{"compound": "Ta₂VPd₉", "space_group": "P4/mmm", "method": "r2SCAN", "remark": "doubtful", "largest on-site spin moment [Bohr magnetons]": 2.385}
{"compound": "GdS₂", "space_group": "P2₁/c", "method": "r2SCAN", "largest on-site spin moment [Bohr magnetons]": 6.762}
{"compound": "Mn₃B₇O₁₃Br", "space_group": "F4̄3c", "system": "uud state", "method": "PBEsol0", "largest on-site spin moment [Bohr magnetons]": 4.187, "energy relative to the ferromagnetically initialized state [meV per Mn atom]": -0.276}
{"compound": "SrFeAlSe₄", "space_group": "P4/nbm", "system": "at 2 GPa", "method": "rSCAN", "largest on-site spin moment [Bohr magnetons]": 3.728}
{"compound": "MgV₅O₁₂", "space_group": "C2", "system": "uniaxially strained by -1% along [100]", "method": "r2SCAN+rVV10", "largest on-site spin moment [Bohr magnetons]": 2.008}
{"compound": "AgFeI₄", "space_group": "C2", "method": "r2SCAN", "largest on-site spin moment [Bohr magnetons]": 3.649}
{"compound": "CsTiI₃", "space_group": "P6₃/mmc", "system": "-1% biaxial strain parallel to (101̄0)", "method": "HSE06", "largest on-site spin moment [Bohr magnetons]": 1.542}
{"compound": "Pb₂FeTaO₆", "space_group": "P4/mmm", "system": "-1.2% biaxial strain parallel to (110)", "measured": "unstrained Pb2FeTaO6 (alloy, R3m): ordered moment = 3.08 μB (for Fe, 10 K, neutron powder diffraction)", "method": "LDA+U", "remark": "not the ground state", "largest on-site spin moment [Bohr magnetons]": 4.197}
{"compound": "In₂MnZr₂S₆", "space_group": "C2/m", "method": "PBEsol", "largest on-site spin moment [Bohr magnetons]": 4.087}
{"compound": "marcasite CoN₂", "method": "HSE12", "largest on-site spin moment [Bohr magnetons]": 0.315}
{"compound": "Fe6Al2O", "space_group": "Fm-3m", "system": "spins 120° order", "method": "HSE06", "largest on-site spin moment [Bohr magnetons]": 2.675}
{"compound": "PbOsF₆", "space_group": "R3̄", "method": "HISS", "largest on-site spin moment [Bohr magnetons]": 1.271}
{"compound": "CrSiO₃", "space_group": "Pmma", "system": "magnetic configuration: parallel", "method": "SCAN0", "largest on-site spin moment [Bohr magnetons]": 3.732}
{"compound": "Cu₂NiO₂", "space_group": "C2/c", "system": "↑↓↑↓ spin order", "method": "PBEsol", "largest on-site spin moment [Bohr magnetons]": 1.277}
{"compound": "CoPtBr₆", "space_group": "C2/m", "system": "ferromagnetic (110) planes stacked antiferromagnetically", "method": "B1WC", "largest on-site spin moment [Bohr magnetons]": 2.553}
{"compound": "NaTbSe2", "space_group": "R-3m", "system": "-3% biaxial strain in the (11-20) plane", "method": "EV93", "largest on-site spin moment [Bohr magnetons]": 5.743}